DFT results

When a 2D sheet of ordered GeS0.5Se0.5 in P21/m, monoclinic (1-layer) is calculated with vdW-DF-cx, the ionization potential is 4.7 eV. Measurements on GeS0.5Se0.5 (alloy, Pnma) find an ionisation energy of 5.6 eV (XPS).
When the (010) surface of HfZrO4 in P21/m (7.2 Å film) is calculated with PBE, the ionization potential is 5.9 eV.
When a 2D sheet of ordered InSe0.5S0.5 in P3m1, trigonal (1-layer) is calculated with HSE06@PBE (remark: doubtful), the ionization potential is 6.8 eV.
We ran PBE on the (11-20) AlO3Sc surface in R3c, rhombohedral (t_film = 7.7 Å) and found that its ionization potential is 6.6 eV.
We ran r²SCAN on the (100) ordered Sc0.6Al0.4N surface in C2/m, monoclinic (t_film = 13.9 Å) and found that its ionization potential is 4.6 eV.
We ran r2SCAN+D3(BJ)-ATM on the (001) orthorhombic LaO3Sc surface (t_film = 5.6 Å) and found that its ionization potential is 5.8 eV.
When the (001) scheelite-type CaF4Zn surface (t_film = 5.6 Å) is calculated with PBE, the ionization potential is 8.2 eV.
We ran PBE+D3(BJ) on a 2D sheet of ordered PtSe0.25S1.75 in P3m1, trigonal (1-layer) (remark: doubtful) and found that its ionization potential is 6.3 eV.
We ran r²SCAN on the (10-10) CHf surface in P63mc, hexagonal (t_film = 9.8 Å) and found that its ionization potential is 3.4 eV.
When the (100) ordered Sc0.6In0.4N surface in C2/m, monoclinic (t_film = 18.6 Å) is calculated with rev-vdW-DF2, the ionization potential is 4.1 eV.
When the (010) AlIn2P2Sb surface in Imm2, orthorhombic (t_film = 10.6 Å) is calculated with PBEsol, the ionization potential is 4.6 eV.
When the (110) alpha-ClCs surface (t_film = 14.4 Å) is calculated with HSE06@PBE, the ionization potential is 6.4 eV. In experiments on ClCs (Pm-3m), the ionisation energy is 7.71 eV (photoelectric threshold).
When the (0001) O2Sn surface in P3221, trigonal (t_film = 10.4 Å) is calculated with HSE06@PBE, the ionization potential is 8.7 eV. Experimentally, O2Sn (rutile, P42/mnm) has an ionisation energy of 8.5 eV.
We ran LDA on a 2D sheet of ordered MoS0.5Se1.5 in Cm, monoclinic (2-layer) (remark: doubtful) and found that its ionization potential is 5.0 eV.
When the (11-20) As2BeGe surface in R3m, rhombohedral (t_film = 3.8 Å) is calculated with PBE+rVV10L, the ionization potential is 5.3 eV.
When a 2D sheet of 1T-SSeSn (2-layer) is calculated with LDA (remark: doubtful), the ionization potential is 6.1 eV.
When the (100) NbO5Ta surface in Pmn21, orthorhombic (t_film = 9.6 Å) is calculated with PBEsol, the ionization potential is 6.2 eV.
When the (100) surface of PbFBr in P4/nmm (6.2 Å film) is calculated with PBEsol, the ionization potential is 5.9 eV.
When the (100) GeSc2Te4 surface in I-4m2, tetragonal (t_film = 14.6 Å) is calculated with PBE, the ionization potential is 4.7 eV.
We ran r²SCAN on a sheet of orthorhombic GeS in Pnma (4 layers) and found that its ionization potential is 5.2 eV. In experiments on GeS (orthorhombic layered, Pnma), the ionisation energy is 5.74 eV (XPS).
When the (100) ordered Sn0.5Si0.5O2 surface in I-4, tetragonal (t_film = 7.9 Å) is calculated with HSE06@PBE, the ionization potential is 9.8 eV.
When a 2D sheet of BiSbSe3 is calculated with HSE06@PBE, the ionization potential is 5.9 eV.
When the (001) surface of α-cristobalite SiO2 in P41212 (8.6 Å film) is calculated with HSE06@PBE, the ionization potential is 9.3 eV. In the lab, SiO2 (amorphous) shows an ionisation energy of 9.4 eV.
When the (100) AsBGa2Sb2 surface in Imm2, orthorhombic (t_film = 7.9 Å) is calculated with LDA, the ionization potential is 4.6 eV.
We ran r2SCAN+D3(BJ) on a 2D sheet of AlCl3 in C2/m, monoclinic (1-layer) and found that its ionization potential is 8.3 eV.
When the (0001) surface of alpha-Ga2O3 in R-3c (9.0 Å film) is calculated with PBE, the ionization potential is 6.9 eV.
When the (0001) hexagonal La2O3 surface in P-3m1, trigonal (t_film = 6.2 Å) is calculated with PBE0@PBE, the ionization potential is 7.1 eV.
We ran PBEsol on the (11-20) ordered AlAs0.5Sb0.5 surface in R3m, rhombohedral (t_film = 6.3 Å) and found that its ionization potential is 5.1 eV.
We ran HSE06@PBE on a 2D sheet of SSeW in P-3m1, trigonal (2-layer) and found that its ionization potential is 4.7 eV.
When the (11-20) surface of MgCdSe2 in P3m1 (8.6 Å film) is calculated with SCAN, the ionization potential is 6.4 eV.
When a 2D sheet of S2Se4Sn3 in Cm, monoclinic (1-layer) is calculated with r²SCAN (remark: doubtful), the ionization potential is 6.3 eV.
When the (11-20) ordered In0.5Ga0.5Sb surface in P3m1, trigonal (t_film = 8.9 Å) is calculated with HSE06, the ionization potential is 5.1 eV.